* CuCAsS [R3m]: AM05 (remark: doubtful: the gap is so narrow that the bands may be crossed or inverted) calculated VBM–CBM gap 0.03 eV
* Sn4Ge4SeSTe6 [P-1], +2.4% biaxial strain in the (001) plane, other dimensions held: AM05 calculated VBM–CBM gap 0.20 eV
* PbIn2SnO6 [R-3]: DSH calculated VBM–CBM gap 3.85 eV
* triclinic Ag₃AuSb₄Te₄ [P1], P1-ordered: HSE06 calculated VBM–CBM gap 0.00 eV
* Mg2KAlTe4 [I-42m]: LDA calculated VBM–CBM gap 1.61 eV
* orthorhombic tin monoselenide [Pnma]: vdW-DF2 calculated VBM–CBM gap 0.83 eV [observed: band gap = 0.88 eV (polycrystal, 95% dense, UV-Vis-NIR reflectance)]
* rhombohedral calcium palladium chloride CaPdCl₆ [R3̄m], constrained to the SrPdCl₆ lattice: TPSS calculated VBM–CBM gap 0.78 eV
* trigonal hafnium tantalum niobium nitride Hf₃Ta₂NbN₆ [P3m1]: HSE06 calculated VBM–CBM gap 0.00 eV
* trigonal titanium tantalum aluminum nitride Ti₃TaAl₂N₂ [P3̄m1], -1.5% uniaxial deformation along [112̄0], cell otherwise fixed: r²SCAN calculated VBM–CBM gap 0.00 eV
* rhombohedral bismuth indium sulfide BiInS₃ [R3m]: LDA calculated VBM–CBM gap 1.13 eV [observed: BiInS3 (Pnma): band gap = 1.3 eV (film, 500 nm, optical absorption)]
* rhombohedral Br₂Pb₂S [R3̄m]: GW (G₀W₀@HSE06) calculated VBM–CBM gap 2.46 eV
* triclinic C₆H₈N₁₀O₁₀ [P1̄], +0.8% (010) biaxial strain: B3PW91 calculated VBM–CBM gap 3.91 eV
* monoclinic ordered Sc₂Te₀.₅Se₂.₅ [C2], +2.4% [100] uniaxial strain: HSE06 calculated VBM–CBM gap 1.73 eV
* hexagonal HI₂Lu [P6₃/mmc], -0.8% [112̄0] uniaxial strain: HSE06+D3 calculated VBM–CBM gap 3.76 eV
* rhombohedral aluminum tin iodide Al₂SnI₆ [R3], constrained to the Ga₂SnI₆ lattice: B3PW91 calculated VBM–CBM gap 3.20 eV
* tetragonal barium lanthanum oxide BaLa₂O₂ [I4/mmm]: r²SCAN calculated VBM–CBM gap 0.00 eV